Simulation summary

compound; symmetry; system; functional; result; experimental value
Ti2CrIr2NiIn2; P-4m2; -; LDA; "orbital moment of the most magnetic element 0.032 μB; Poisson's ratio (Hill average) 0.365; longitudinal speed of sound in a polycrystal 4.981 km/s; transverse speed of sound in a polycrystal 2.296 km/s; elastic Debye temperature 315.6 K"; -
Y2CoFeCSi2; Cm; -; PBEsol; energy of formation -0.79 eV per atom; -
CaPt6B2; P6/mmm; at 1.5 GPa; r2SCAN; "lattice constant a 5.544 Å; lattice constant c 5.475 Å; density 14.04 g/cm³; mean distance to the nearest neighbour 2.233 Å; shortest distance from Pt to its first shell of neighbours 2.128 Å; longest distance from Pt to its first shell of neighbours 2.128 Å"; -
Ir5Au; Cmmm; (100) in-plane biaxial strain of +2%; r2SCAN; "density of states within about 0.2 eV of the Fermi level 1.304 states/eV per atom; energy relative to the unstrained cell 17.38 meV/atom; mean in-plane stress, positive in tension 9.034 GPa"; -
Y3LuS4Te2; P1; chemically ordered, Cm; r2SCAN; energy relative to the C2 order 0.234 meV/atom; -
CoAgRu6; P2/m; -; WC; "density of states within about 0.2 eV of the Fermi level 1.106 states/eV per atom; spin polarisation near the Fermi level -16.46 %; largest spin moment on one atom 1.458 μB"; -
cubic CaTiO3; -; -; WC; volume 11.4 Å³ per atom; CaTiO3 (Pnma): volume 11.17 Å³/atom (298 K, diffraction)
BaRuGa6; P4/mmm; -; SevenNet-0 (machine-learned potential); volume 20.7 Å³ per atom; -
Fe3Ir2PdNi6; Pmm2; -; PBEsol; "density of states within about 0.4 eV of the Fermi level 1.037 states/eV per atom; spin polarisation near the Fermi level -27.83 %; largest spin moment on one atom 2.966 μB"; -
Pb7S3SeTe3; R3m; -; SevenNet-0 (machine-learned potential); lowest optical phonon at the zone centre (negative if imaginary) 11.43 cm⁻¹; -
Mn2Hf2CSi2; I4/mmm; antiferromagnetic order between adjacent (001) planes; HISS; calculated band gap 0.00 eV; -
Ni2Ge3; C2/c; -; PBEsol; volume 15.0 Å³ per atom; -